DFT results

Calculations on NbCo2Cu (Fm-3m) (in the NbCo2Al lattice) with r2SCAN meta-GGA (remark: without LO-TO splitting) yield a highest phonon wavenumber at q = 0 (without LO–TO splitting) of 226 1/cm.

Calculations on ordered Hf0.5Zr0.5In0.5Al0.5 (P4mm) with HSE06 hybrid DFT yield a density of states within about 0.2 eV of the Fermi energy of 0.538 states/eV per atom, a mean Fermi velocity ⟨vF⟩ of 5.021 10⁵ m/s, a Hill shear modulus of 63.47 GPa, a Young's modulus E in the Hill approximation of 159.0 GPa, a c11 of 198.1 GPa and a c12 of 63.48 GPa.

With PET-MAD-S 1.6 (machine-learned potential), we obtain for Cu2GaAlS3Se (P1) a Hill shear modulus of 31.81 GPa, a Young's modulus E in the Hill approximation of 83.67 GPa, a Hill-averaged Poisson ratio of 0.315, an isotropic aggregate VP of 5.232 km s⁻¹, a polycrystalline shear wave velocity of 2.719 km s⁻¹ and a Debye temperature from elastic constants of 338.1 K.

With HSE06 hybrid DFT, we obtain for NbNiSn (F-43m) (remark: without LO-TO splitting) a highest phonon wavenumber at q = 0 (without LO–TO splitting) of 224 1/cm.

Calculations on Cu2AuSn2 (P3m1) (at 3 GPa) with r2SCAN meta-GGA yield an a-axis lattice constant of 4.422 angstrom, a unit-cell parameter c of 5.319 angstrom, a mass density of 10.35 g/cm^3, a mean nearest-neighbour (NN) spacing of 2.606 angstrom and a mean distance d_avg of the 11 nearest atoms from the Cu site of 2.782 angstrom.

With QSGW, we obtain for MgCN2 (magnesium cyanamide) (R-3m) (+1% axial strain in the [0001] direction) a theoretical direct band gap of 7.498 eV.

With r2SCAN meta-GGA, we obtain for chalcopyrite copper indium sulfide (I-42d) (biaxially strained by +3% in the (001) plane, cell otherwise fixed) a theoretical band gap of 0.2 eV. Measurements on unstrained CuInS2 (I-42d) find a band gap of 1.5 eV (optical absorption and thermoreflectance).

Calculations on RhIn2 (P4/mmm) with N12-SX yield a density of states within about 0.2 eV of the Fermi energy of 0.364 states/eV per atom and a mean Fermi velocity ⟨vF⟩ of 9.612 10⁵ m/s.